First-principles data

optPBE-vdW run on strontium copper lead telluride Sr₂CuPbTe₄ (P2/m) finished: electronic density of states near the Fermi level (within about 0.2 eV) = 0.644 states/eV per atom
B1WC run on AgCu₂PS₄ (I-42m) finished: calculated band-gap energy = 2.4 eV
r2SCAN+D3(BJ)-ATM run on ordered InP₀.₂As₀.₆Sb₀.₂ (R3m) finished: atomic volume = 29 Å³ per atom
hybrid DFT (HSE06) run on ordered Mg₀.₄Zn₀.₆S₀.₆Te₀.₄ (R3m) finished: ΔHf = -1.0 eV/atom
mTASK run on H5NCl2 (Imm2), at 8 GPa (remark: doubtful: the run may have ended in a false, metastable or unconverged electronic or spin state) finished: calculated smallest valence-to-conduction band gap at the same k-point = 8.420 eV
WC run on ordered Mg₀.₅Zn₀.₅O (P4/nmm), -3% biaxial strain in (001), no Poisson relaxation finished: calculated band-gap energy = 2.3 eV [measured: Mg0.5Zn0.5O (alloy): band gap = 4.5 eV (film)]
PBEsol+DMFT run on InVSe2 (P-6m2), +2.25% shear strain between [0001] and [1-100] finished: largest local d moment surviving at long times in the paramagnet = 0.397 Bohr magnetons, maximum equal-time d-shell moment = 1.911 Bohr magnetons, quasiparticle mass enhancement 1/Z = 1.349
DFT (r2SCAN) run on lithium gallium carbide LiGaC (F-43m) finished: calculated band-gap energy = 1.3 eV
PET-OMAD-S (machine-learned potential) run on Ga₃GeSe₂ (Immm) (remark: without LO-TO splitting) finished: top zone-centre optical mode = 172 1/cm
DFT-PBEsol run on BiFeB₂O₆ (R-3), cell parameters taken from YFeB₂O₆ finished: highest spin magnetic moment among all atomic sites = 3.930 Bohr magnetons
rVV10 run on NBrCl (P-1), +0.8% biaxial strain in the (100) plane finished: atomic volume = 27 Å³ per atom
PET-OMat-S (machine-learned potential) run on Ti-Ir-Rh compound Ti₃IrRh₂ (P4/mmm) finished: elastic stiffness constant C44 = 60.79 GPa, Voigt-Reuss-Hill Poisson ratio ν_VRH = 0.359, speed of sound (longitudinal, polycrystalline) = 5.239 km s⁻¹, shear sound speed (polycrystalline) = 2.457 km s⁻¹, θD^el = 333.8 K
DFT-PBEsol run on Hg₃STeSe (P2₁) finished: ΔHf = -0.2 eV/atom
DFT (r2SCAN) run on ordered In₀.₂₅Ga₀.₅Al₀.₂₅As (Pmm2) finished: ΔHf = -0.5 eV/atom
hybrid DFT (HSE06) run on HfRhPdSn (F-43m) finished: calculated band-gap energy = 0.0 eV
MACE-MPA-0 (machine-learned potential) run on cadmium manganese titanium oxide CdMn₂TiO₆ (R3) finished: G_Hill = 52.51 GPa, polycrystalline Young's modulus (Hill) = 141.5 GPa, elastic stiffness constant C11 = 259.2 GPa, elastic stiffness constant C12 = 126.7 GPa, elastic stiffness constant C13 = 98.86 GPa, elastic stiffness constant C33 = 227.0 GPa
DFT (r2SCAN) run on strontium aluminum fluoride SrAlF₆ (Fm-3m), (001) plane strained biaxially by +2.4% finished: theoretical density = 2.447 g/cm3, average nearest-neighbor distance = 1.876 Å, min. F–1NN distance = 1.786 Å, d_max from F to its first coordination shell = 1.813 Å, (001) out-of-plane strain = -0.547 %
DFT (LDA) run on magnesium bismuth sulfide MgBi₂S₆ (C2/m) (remark: doubtful: it includes the strain energy of another functional's geometry) finished: ΔHf = -0.5 eV/atom
DFT (LDA) run on Mg₄Te₇O (R3) finished: ΔHf = -0.7 eV/atom
SevenNet-0+D3(BJ) (machine-learned potential) run on La₃Au₃Bi₂SbH₃ (R3) finished: atomic volume = 21 Å³ per atom
DFT (LDA) run on IrNiCu (I4mm), at 5 GPa finished: atomic volume = 12 Å³ per atom
PET-OMAD-S (machine-learned potential) run on GaAlPBi (Pmm2) finished: bulk modulus = 56 GPa
DFT (LDA) run on GeSe (Pmn21) (remark: doubtful) finished: calculated smallest valence-to-conduction band gap at the same k-point = 0.443 eV [measured: GeSe (Pnma): smallest direct gap = 1.15 eV (single crystal, room-temperature absorption)]
hybrid DFT (HSE06) run on Nb-Ni-Ga compound NbNi₆Ga (P-6m2) (remark: doubtful: it includes the strain energy of another functional's geometry) finished: ΔHf = -0.2 eV/atom